Calculated properties

## In₂MnSr in P4/nmm, same cell size and shape as SrMnBi₂
PBE results
computed band gap: 0.00 eV

## zincblende ZnSe in F-43m, (111) biaxial strain, ε = -1%
PBE results
remark: without LO-TO splitting
highest optical phonon frequency at Γ: 201 1/cm
observed: unstrained ZnSe (zincblende, F-43m): highest zone-centre phonon 207 cm⁻¹ (Raman scattering)

## wurtzite AlAs
PBE results
computed band gap: 1.68 eV
observed: AlAs (F-43m): band gap 2.17 eV (298 K)

## PdPtRb₄F₁₂ in R-3m, P = 1.5 GPa
PBE results
computed direct band gap: 1.636 eV

## SnFe₂BaO₆ in P4/mmm
PET-OMat-S (machine-learned potential) results
lowest zone-centre optic mode frequency (negative when imaginary): -145.2 1/cm

## ordered Cd₀.₅Zn₀.₅SiO₃ in R3
PBEsol results
elastic stiffness constant C33: 161.0 GPa
elastic stiffness constant C44: 28.81 GPa
ν (Hill average): 0.307
speed of sound (longitudinal, polycrystalline): 6.331 km s⁻¹
transverse wave speed c_T in a polycrystalline solid: 3.341 km s⁻¹
θ_D^el: 519.5 K

## ZrAl₂ZnN₄ in Pm, P = 6 GPa
PBEsol results
longest Zn bond length in the first coordination shell: 2.008 Å
change in cell volume: -3.223 %

## SnPN₃ in Amm2
PET-OMat-S (machine-learned potential) results
remark: without LO-TO splitting
highest optical phonon frequency at Γ: 1057 1/cm

## TlInSe₂ in I4/mcm, (001) biaxial strain, ε = +0.75%
LDA results
volume: 25.0 Å³ per atom
observed: unstrained TlInSe2 (I4/mcm): volume 27.77 Å³/atom (diffraction)

## GeSnO3 in Pm-3m
PW91 results
volume: 13.3 Å³ per atom

## TaSnS3Se in P3m1
optB88-vdW results
computed band gap: 0.00 eV

## GeOSe in P2₁3, same cell size and shape as ZrOSe
r2SCAN results
remark: doubtful
mean density of states in a window of roughly ±0.4 eV centred on E_F: 0.122 states/eV per atom

## ordered Zr₀.₅Ti₀.₅SeS in P3m1, +1% equibiaxial strain in (0001), other strain components zero
LDA results
computed band gap: 0.00 eV

## ordered Sn₀.₁₂₅Ge₀.₁₂₅Si₀.₇₅ in P-42m
GW (G0W0 from PBE) results
computed band gap: 0.55 eV

## Ni₆PtCo in P4/mmm
EAM (force field) results
volume: 11.2 Å³ per atom

## AuAgCd2 in Fm-3m
PBE results
volume: 19.4 Å³ per atom
observed: volume 18.35 Å³/atom (diffraction)